Q: What does GGA-PBEsol give for monoclinic Na2NiO3 [C2/m, No. 12] (cell parameters taken from Na2PdO3)?
A: The mean nearest-neighbour (NN) spacing is 2.064 angstrom and the mean distance d_avg of the 6 nearest atoms from the Ni site is 1.963 angstrom.

Task: estimate the GGA-PBEsol result for monoclinic HfO6Sr2Zr [C2/m, No. 12].
Answer: E_form -3.40 eV per atom

Q: What does GGA-PBEsol give for AgAlS2 [P3m1]?
A: The elastic stiffness constant C33 is 196.5 GPa, the elastic stiffness constant C44 is 24.24 GPa, the VRH Poisson's ratio is 0.322, the longitudinal sound velocity v_l (polycrystalline) is 5.415 km/s, the v_t (polycrystal) is 2.777 km/s and the Debye temperature from elastic constants is 354.3 K.

Task: estimate the r²SCAN+D3(BJ) result for triclinic C18H10Cl2O2S2 [P-1, No. 2] (uniaxial strain ε = -3.6% along [100]).
Answer: computed min. direct gap 1.363 eV
When unstrained C18H10Cl2O2S2 (P-1) is measured, the optical gap is 2.08 eV (295 K, optical spectroscopy).

Q: What does r²SCAN give for tetragonal CaGa2MgNi [P4/mmm, No. 123]?
A: The unit-cell parameter a is 4.587 angstrom, the c is 4.702 angstrom, the ρ_calc is 4.407 g/cm³, the mean nearest-neighbour (NN) spacing is 2.495 angstrom, the d_min(Ca–first shell) is 3.243 angstrom and the maximum first-shell bond length around calcium is 3.284 angstrom.

Q: What does r²SCAN give for tetragonal Hf2Hg3Rh [P4mm, No. 99]?
A: The reflectance at 589 nm is 51.16 %, the imaginary part of the refractive index at 589 nm is 2.922 and the refractive index at a wavelength of 193 nm is 1.084.

Task: estimate the r²SCAN result for trigonal Ge2Pt2Ru5Si2 [P3m1, No. 156].
Answer: DOS within ~0.4 eV of E_F 0.715 states/eV per atom

Task: estimate the r²SCAN result for antifluorite potassium hexabromoosmate (uniaxial strain ε = +2% along [111]).
Answer: DOS within ~0.2 eV of E_F 0.591 states/eV per atom, electron spin polarization in an energy window around E_F -100 %, largest local magnetic moment (spin contribution) 1.521 μB, elastic strain energy 0.866 meV atom⁻¹ and uniaxial stress σ (positive in tension) 0.461 GPa

Task: estimate the GAM result for tetragonal AsIn4N2Sb [P-4m2, No. 115].
Answer: DOS within ~0.2 eV of E_F 0.252 states/eV per atom

Q: What does PET-MAD-S 1.6+D3(BJ) (machine-learned potential) give for tetragonal CsNa2Se4V [I-42m, No. 121]?
A: The Voigt–Reuss–Hill shear modulus is 7.85 GPa, the isotropic Young's modulus in the Voigt–Reuss–Hill (VRH) scheme is 21.09 GPa, the elastic stiffness constant C11 is 42.22 GPa, the elastic stiffness constant C12 is 19.80 GPa, the elastic stiffness constant C13 is 11.76 GPa and the elastic stiffness constant C33 is 33.78 GPa.

Q: What does SevenNet-l3i5 (machine-learned potential) give for trigonal Ag4In3SbSn2 [P3m1, No. 156] (remark: without LO-TO splitting)?
A: The maximum zone-center phonon frequency (no LO-TO splitting) is 141 1/cm.

Q: What does optB88-vdW give for Si [I4/mmm] (remark: doubtful)?
A: The mean Fermi speed is 16.78 10⁵ m/s.

Q: What does GGA-PBEsol give for rhombohedral CHfNV [R3m, No. 160]?
A: The atomic volume is 10.2 A^3/atom.

Task: estimate the optPBE-vdW result for monoclinic AgBiCa2Te4 [P2/m, No. 10] (remark: doubtful).
Answer: average electron effective mass 0.20 m₀

Task: estimate the HSE result for tetragonal MnNa2Se4Sn [I-4, No. 82] (uniaxial strain ε = -1.2% along [001]).
Answer: computed band gap E_g 2.15 eV

Task: estimate the r²SCAN+rVV10 result for alpha-selenium dioxide.
Answer: median optical transition energy E_med 7.209 eV

Q: What does SCAN+rVV10 give for orthorhombic Mg3MnO4 [Pmmm, No. 47] (biaxial ε_∥ = +1.6%, (010) plane)?
A: The net magnetic moment μ is 0.00 μB per atom.

Q: What does r²SCAN+D3(BJ) give for C2H8N4O3 [P21/c] (at 1.5 GPa)?
A: The lowest zone-center optical phonon frequency (negative if imaginary) is 59.73 1/cm.

Q: What does GGA-PBEsol give for rhombohedral copper aluminum diselenide [R3m, No. 160]?
A: The atomic volume is 21.4 A^3/atom.
Measurements on CuAlSe2 (I-42d) find a volume of 21.54 Å³/atom (diffraction).

Task: estimate the r²SCAN result for tetragonal Ag4BiNi4 [I4/mmm, No. 139].
Answer: ρ_calc 10.41 g/cm³, mean nearest-neighbour (NN) spacing 2.531 angstrom, unit-cell parameter a 8.223 angstrom, c 4.130 angstrom and mean distance d_avg of the 12 nearest atoms from the Ni site 2.740 angstrom

Task: estimate the HSE06+D3(BJ) result for Hf2SnS5Te [P3m1] (remark: doubtful: the average over energy may be far from the value at the Fermi level itself, and can even change the other way).
Answer: DOS within ~0.2 eV of E_F 0.084 states/eV per atom

Q: What does r²SCAN give for rhombohedral In2Pd3Sn3 [R-3m, No. 166] (external pressure of 10 GPa)?
A: The DOS within ~0.2 eV of E_F is 0.335 states/eV per atom.

Task: estimate the r²SCAN result for cubic Pb3Te4Zn [P-43m, No. 215].
Answer: strong optical absorption onset E_onset at 10 μm⁻¹ 1.772 eV, reflectance at 589 nm 37.09 %, refractive index at a wavelength of 589 nm 3.595, imaginary part of the refractive index at 589 nm 1.320, refractive index at a wavelength of 193 nm 0.863 and imaginary part of the refractive index at 193 nm 1.571

Q: What does r²SCAN give for orthorhombic Co6GeMn5 [Immm, No. 71] (uniaxial strain ε = -2% along [001])?
A: The DOS within ~0.4 eV of E_F is 0.617 states/eV per atom, the electron spin polarization in an energy window around E_F is 64.03 %, the largest local magnetic moment (spin contribution) is 3.120 μB, the elastic strain energy is 4.732 meV atom⁻¹ and the uniaxial stress σ (positive in tension) is -6.571 GPa.